r2SCAN-L gives NbS2Cl2 [C2/m] an a-axis length of 6.306 Å, a lattice constant b of 11.135 Å, a length of lattice vector c of 6.941 Å and an angle β between lattice vectors a and c of 110.91 degrees. Experiment gives it a = 6.278, b = 11.091, c = 6.693 Å (crystal structure determination, on the paper's own axes).

SCAN predicts that Li2ZnGe [F-43m] has an a-axis length of 6.076 Å. Experimentally, it has a = 6.114 Å (cubic, single crystal, 173 K, single-crystal X-ray diffraction).

r2SCAN0 gives Rb2Zn3Se4O12 [P21/c] an a-axis length of 14.031 Å, a lattice constant b of 7.056 Å, a length of lattice vector c of 14.881 Å and an angle β between lattice vectors a and c of 95.21 degrees.

AM05 predicts that kamiokite (Mo3Fe2O8) has an a-axis length of 5.747 Å and a length of lattice vector c of 9.820 Å. Experimentally, Mo3Fe2O8 (P63mc) has a = 5.775, c = 10.064 Å (hexagonal polar, 1.7 K, neutron powder diffraction).

r2SCAN0 predicts that Zn3As2 [P42/nmc] has an a-axis length of 8.321 Å and a length of lattice vector c of 11.721 Å. Measurements on it find a = 8.34, c = 11.78 Å (D5_9 type).

HSE06 predicts that A15 IrNb3 has an a-axis length of 5.130 Å. In the lab, it shows a = 5.135 Å (A15).

LDA gives Cu3Ba2NaS5 [C2/m] an a-axis length of 16.127 Å, a lattice constant b of 5.372 Å, a length of lattice vector c of 10.141 Å and an angle β between lattice vectors a and c of 98.46 degrees.

r2SCAN+rVV10 gives 1T-TiTe2 [P-3m1] an a-axis length of 3.780 Å and a length of lattice vector c of 6.622 Å. Experimentally, it has a = 3.79, c = 6.45 Å (CdI2 type).

revTPSS gives defect chalcopyrite Ga2HgS4 [I-4] an a-axis length of 5.598 Å and a length of lattice vector c of 10.252 Å. In experiments on it, a = 5.507, c = 10.23 Å (defect chalcopyrite, 298 K).

vdW-DF-cx predicts that rock salt NaF has an a-axis length of 4.688 Å. In experiments on it, a = 4.62 Å (cubic).

SCAN predicts that LiCsSO4 [Pnma] has an a-axis length of 8.609 Å, a lattice constant b of 5.437 Å and a length of lattice vector c of 9.533 Å. Experiment gives it a = 8.82, b = 5.456, c = 9.456 Å (diffraction, on the paper's own axes).

revTPSS predicts that CrB-type PtHf has an a-axis length of 3.323 Å, a lattice constant b of 10.246 Å and a length of lattice vector c of 4.292 Å.

r2SCAN+D3 predicts that EuKPSe4 [P21/m] has an a-axis length of 6.802 Å, a lattice constant b of 6.901 Å, a length of lattice vector c of 8.896 Å and an angle β between lattice vectors a and c of 107.75 degrees. Experiment gives it a = 6.847, b = 6.952, c = 9.044 Å (crystal structure refinement, on the paper's own axes).

r2SCAN+D4 gives cubic Sc2O3 [Ia-3] an a-axis length of 9.810 Å. Experimentally, it has a = 9.79 Å (D5_3 (bixbyite type)).

revTPSS gives gamma-Ni31Si12 an a-axis length of 6.581 Å and a length of lattice vector c of 12.082 Å. When it is measured, a = 6.671, c = 12.288 Å (hexagonal, X-ray diffraction).

RPBE predicts that Os2KO6 [Fd-3m] has an a-axis length of 10.254 Å. Experiment gives it a = 10.099 Å (β-pyrochlore).

HSE06+D3 predicts that AuHf2 [I4/mmm] has an a-axis length of 3.187 Å and a length of lattice vector c of 11.591 Å. Experimentally, it has a = 3.231, c = 11.606 Å (X-ray powder diffraction).

rVV10 gives K2CrO4 [Pnma] an a-axis length of 7.632 Å, a lattice constant b of 5.853 Å and a length of lattice vector c of 10.340 Å. In experiments on K2CrO4 (Pnma), a = 7.663, b = 5.922, c = 10.388 Å (diffraction, on the paper's own axes).

r2SCANh predicts that Ga3Nb5 [I4/mcm] has an a-axis length of 10.304 Å and a length of lattice vector c of 5.047 Å. As measured, it has a = 10.32, c = 5.06 Å (W5Si3 type).

r2SCAN+D4 gives YCrO4 [I41/amd] an a-axis length of 7.093 Å and a length of lattice vector c of 6.233 Å. Experiment gives it a = 7.089, c = 6.281 Å (zircon, 300 K, powder XRD).

revPBE+D3 predicts that CrS [C2/c] (remark: D3 may have made this false) has an a-axis length of 3.697 Å, a lattice constant b of 5.666 Å, a length of lattice vector c of 6.136 Å and an angle β between lattice vectors a and c of 100.95 degrees.

LDA gives WNiBa2O6 [Fm-3m] an a-axis length of 7.917 Å. As measured, WNiBa2O6 (Fm-3m) has a = 8.075 Å (polycrystal, powder X-ray diffraction).

revTPSS gives Fe2P-type Pt2Ge [P-62m] an a-axis length of 6.756 Å and a length of lattice vector c of 3.437 Å. Experiment gives Pt2Ge (P-62m) a = 6.683, c = 3.527 Å (Fe2P type).

OFR2 predicts that fluorite-type CoSi2 [Fm-3m] has an a-axis length of 5.314 Å. As measured, CoSi2 (Fm-3m) has a = 5.376 Å (fluorite type).